Calculated properties

orthorhombic SrPbTi2O6 in Amm2, (001) plane strained biaxially by -1% | PBEsol | hole mass (harmonic mean over directions): 0.689 m_e | energy relative to the unstrained cell: 1.878 meV/atom | mean in-plane stress, positive in tension: -2.400 GPa
rhombohedral ordered PbSnS1.5Se0.5 in R3m | PBE | volume: 26.8 Å³ per atom
orthorhombic GaAlNP in Pmm2 | PBE | longest distance from N to its first shell of neighbours: 2.091 Å
trigonal ordered W0.25Mo0.75Se0.25Te1.75 in P3m1, -3% axial strain in the [11-20] direction | rev-vdW-DF2 | lattice constant a: 3.495 Å | lattice constant c: 28.05 Å | density: 8.231 g/cm³ | mean distance to the nearest neighbour: 2.689 Å | shortest distance from W to its first shell of neighbours: 2.719 Å | longest distance from W to its first shell of neighbours: 2.740 Å
monoclinic ordered As2S1.5Te1.5 in C2/m | PBE+D3(BJ) | calculated band gap: 0.00 eV
orthorhombic Ru4RhCo3 in Pmm2, +2% equibiaxial strain in (001), other strain components zero | PBEsol (remark: doubtful) | energy relative to the unstrained cell: 19.55 meV/atom
NaAgH2O2 in P21212, +3% uniaxial strain along [100], other dimensions held | PBEsol | mean distance to the nearest neighbour: 1.390 Å | shortest distance from Na to its first shell of neighbours: 2.302 Å | longest distance from Na to its first shell of neighbours: 2.331 Å
orthorhombic BaSnO3 in Imma, -0.8% axial strain in the [001] direction | PBEsol | lattice constant a: 5.848 Å | lattice constant b: 8.268 Å | lattice constant c: 5.805 Å | density: 7.196 g/cm³ | mean distance to the nearest neighbour: 2.221 Å | shortest distance from Sn to its first shell of neighbours: 2.060 Å; vs experiment: unstrained BaSnO3 (Pm-3m): density 7.24 g/cm³
hexagonal Al2Se3 in P6_1, 2 GPa | HSE06@PBE | calculated band gap: 2.92 eV; vs experiment: Al2Se3 (α) at ambient pressure: band gap 3.1 eV
hexagonal TaMo2C3 in P-6m2 | PBE+SOC | density of states within about 0.4 eV of the Fermi level: 0.396 states/eV per atom
Zn2HfSnO6 in R3, at 4 GPa | PBEsol (remark: doubtful) | hole mass (harmonic mean over directions): 4.104 m_e
monoclinic NiP2 | MACE-MPA-0+D3(BJ) (machine-learned potential) | lowest optical phonon at the zone centre (negative if imaginary): 166.1 cm⁻¹
InTe in P63/mmc, +0.8% uniaxial strain along [11-20] | PBE+D3(BJ) | lattice constant c: 17.55 Å | density: 5.658 g/cm³ | mean distance to the nearest neighbour: 2.825 Å | shortest distance from Te to its first shell of neighbours: 2.860 Å | longest distance from Te to its first shell of neighbours: 2.863 Å | mean transverse strain: -0.199 %; vs experiment: unstrained InTe (I4/mcm): density 6.29 g/cm³ (298 K)
betaII-Li3VO4, 6 GPa | PBEsol | volume: 9.7 Å³ per atom; vs experiment: Li3VO4 (Pmn21) at ambient pressure: volume 10.65 Å³/atom (diffraction)
HfTi3O8 in Cm, -1.2% biaxial strain in the (001) plane | PBEsol | volume: 12.3 Å³ per atom
löllingite-type RuAs2, (001) plane strained biaxially by +1.6% | PBEsol | lattice constant a: 5.519 Å | lattice constant b: 6.270 Å | lattice constant c: 2.942 Å | density: 8.185 g/cm³ | mean distance to the nearest neighbour: 2.471 Å | shortest distance from As to its first shell of neighbours: 2.471 Å; vs experiment: RuAs2 (Pnnm): a = 5.428, b = 6.183, c = 2.969 Å (diffraction, on the paper's own axes); unstrained RuAs2 (loellingite, Pnnm): density 8.364 g/cm³ (298 K)